Computed values

SCAN0 gives Al2Ge2O7 [C2/m] a calculated lowest direct band-gap energy E_dir of 6.895 eV.
DFT-HSE06 gives KAgSe [P4/nmm] a calculated lowest direct band-gap energy E_dir of 1.384 eV.
DFT-PBEsol gives cubic CaZrF6 [Fm-3m] a calculated lowest direct band-gap energy E_dir of 6.976 eV.
WC gives Cs3AuBr2 [I4/mmm] a calculated lowest direct band-gap energy E_dir of 2.834 eV.
DD-PBE0 predicts that foordite tin niobate ((001) in-plane biaxial strain of -4.5%) has a calculated lowest direct band-gap energy E_dir of 2.571 eV.
DFT-r2SCAN predicts that Y2ScInN4 [I4/mmm] (pressure: 6 GPa) has a calculated lowest direct band-gap energy E_dir of 1.186 eV.
WC predicts that Ra2MgCaSe4 [P2/m] has a calculated lowest direct band-gap energy E_dir of 1.611 eV.
DFT (LDA) gives LiCdTeI [R3m] a calculated lowest direct band-gap energy E_dir of 1.536 eV.
DFT-HSE06 gives Li2TaBiO6 [R3] ((0001) in-plane biaxial strain of +0.5%) a calculated lowest direct band-gap energy E_dir of 3.232 eV.
SCAN predicts that BeZnTe2 [P-4m2] (-0.75% uniaxial strain parallel to [001]) has a calculated lowest direct band-gap energy E_dir of 2.334 eV.
DFT (LDA) gives InGaBAs3 [Cm] (cell parameters taken from InGaBP3) (remark: doubtful: the gap is so narrow that the bands may be crossed or inverted) a calculated lowest direct band-gap energy E_dir of 0.369 eV.
HISS+SOC predicts that InGa3Al2N6 [Cm] has a calculated lowest direct band-gap energy E_dir of 3.794 eV and an orientationally averaged effective hole mass (harmonic average) of 0.606 m₀.
DFT-HSE06 gives Ca3SeO6 [R-3] a calculated lowest direct band-gap energy E_dir of 5.119 eV.
DFT-r2SCAN predicts that Cd4HgZnS6 [P3m1] has a calculated lowest direct band-gap energy E_dir of 1.080 eV.
QSGW predicts that LiBSnO4 [I-4] has a calculated lowest direct band-gap energy E_dir of 6.992 eV.
DFT-HSE06 predicts that Sr2HgO3 [I4/mmm] (remark: doubtful: two programs disagree under PBEsol) has a calculated lowest direct band-gap energy E_dir of 2.375 eV.
r2SCAN+rVV10 gives ZnPbO3 [R-3] a calculated lowest direct band-gap energy E_dir of 0.358 eV.
M06 gives CuBiZrS4 [Imma] (pressure: 2 GPa) a calculated lowest direct band-gap energy E_dir of 1.735 eV.
WC gives SrSnF6 [P312] (shear strain of +1.8% between the [11-20] and [1-100] directions) a calculated lowest direct band-gap energy E_dir of 5.190 eV.
B3PW91 predicts that beryllium sulfide [P4_2/mnm] has a calculated lowest direct band-gap energy E_dir of 5.384 eV.
DFT (LDA) predicts that Zn4SeS2Te [I-4] ((100) in-plane biaxial strain of -1%) has a calculated lowest direct band-gap energy E_dir of 1.263 eV.
DFT-PBEsol predicts that AgZn2I5 [P1] (pressure: 1.5 GPa) has a calculated lowest direct band-gap energy E_dir of 2.220 eV.
DFT-PBEsol gives SiGe [P-3m1] (remark: doubtful: the gap is so narrow that the bands may be crossed or inverted) a calculated lowest direct band-gap energy E_dir of 0.058 eV.
Measurements on Zn0.8Mg0.2O (alloy, Fm-3m) find a smallest direct gap of 4.73 eV (film, abstract says band gap). DD-RSH-CAM gives MgZn4O5 [I4/mmm] a calculated lowest direct band-gap energy E_dir of 5.388 eV.
HSE06+D3 predicts that AlAsSiSe [P3m1] has a calculated lowest direct band-gap energy E_dir of 2.467 eV.
In the lab, InN (F-43m) shows a band gap of 0.61 eV (zincblende, direct). mBJ gives indium nitride [F-43m] a calculated lowest direct band-gap energy E_dir of 0.603 eV.
DFT-HSE06 gives AlInWO6 [P312] ((10-10) in-plane biaxial strain of -2%) a calculated lowest direct band-gap energy E_dir of 4.041 eV.
optB88-vdW gives MgCdZnS3 [R3m] (+1% uniaxial strain parallel to [11-20]) a calculated lowest direct band-gap energy E_dir of 1.631 eV.
HISS+SOC predicts that Al5As3Sb2 [Imm2] has a calculated lowest direct band-gap energy E_dir of 1.573 eV.
HSE06+D3 predicts that AlSiS3 [P-31m] has a calculated lowest direct band-gap energy E_dir of 3.423 eV.
r2SCAN0 predicts that Pb3Sn3Se2Te4 [C2/m] ((010) in-plane biaxial strain of -1.5%) has a calculated lowest direct band-gap energy E_dir of 1.022 eV.
DFT-HSE06 gives Rb3NaAuICl2 [Pm] a calculated lowest direct band-gap energy E_dir of 3.842 eV.